Calculated properties

SrCa2Sb2 in P-3m1 by DFT-PBEsol -> computed smallest direct gap 1.765 eV
K2Li2SnSe4 in C2/m by DFT-HSE06 -> computed smallest direct gap 1.160 eV
LuHBr2 in P63/mmc by CAM-B3LYP -> computed smallest direct gap 7.653 eV
AlBN2 in P-4m2, (001) plane strained biaxially by +1% by DFT-HSE06 -> computed smallest direct gap 4.389 eV
Ga2AlBP4 in R3m, constrained to the Ga2AlBAs4 lattice by DFT-PBEsol -> computed smallest direct gap 0.615 eV
BaO in P63/mmc, external pressure of 4 GPa by DFT-HSE06 -> computed smallest direct gap 3.442 eV [lab value: BaO (NaCl type, Fm-3m) at ambient pressure: smallest direct gap 3.98 eV (single crystal, 2 K, direct gap at X point)]
HgYOSe in C2, constrained to the HgBiOSe lattice by DFT (LDA) -> computed smallest direct gap 1.715 eV
BaSrAuAs in F-43m by DFT-HSE06 -> computed smallest direct gap 1.278 eV, hole mass (harmonic mean over directions) 0.226 m_e, shear modulus (Hill average) 23.21 GPa, Young's modulus (Hill average) 58.38 GPa, elastic constant C11 88.25 GPa, elastic constant C12 16.16 GPa
CuInTe2 in I-42d, -1% biaxial strain in the (110) plane by revM06 -> computed smallest direct gap 2.513 eV [lab value: unstrained CuInTe2 (I-42d): band gap 1.06 eV]
Mg5SSe4 in Immm, +1.2% uniaxial strain along [010] by DFT-HSE06 -> computed smallest direct gap 2.748 eV
zinc-blende ZnSe in F-43m, +1.5% [111] uniaxial strain by DFT-HSE06 -> computed smallest direct gap 2.357 eV [lab value: unstrained ZnSe (cubic, F-43m): band gap 2.67 eV (300 K)]
FeRu3Ga12 in Amm2 by DFT-HSE06 -> computed smallest direct gap 1.254 eV
AlN in R3m, +1.6% strain along the [0001] axis, no transverse cell relaxation by PBEsol+D3(BJ) -> computed smallest direct gap 4.245 eV [lab value: AlN (F-43m): smallest direct gap 5.93 eV (film, spectroscopic ellipsometry)]
HgCd3ZnTe5 in R3m by DFT-PBEsol -> computed smallest direct gap 0.208 eV
Li3TaSSe3 in R3m by DFT-HSE06 -> computed smallest direct gap 3.957 eV
cinnabar (HgS) in P3221, +1.5% strain along the [0001] axis, no transverse cell relaxation by DD-r2SCANH -> computed smallest direct gap 2.456 eV [lab value: unstrained HgS (α (cinnabar, hexagonal), P3121): band gap 2.0 eV]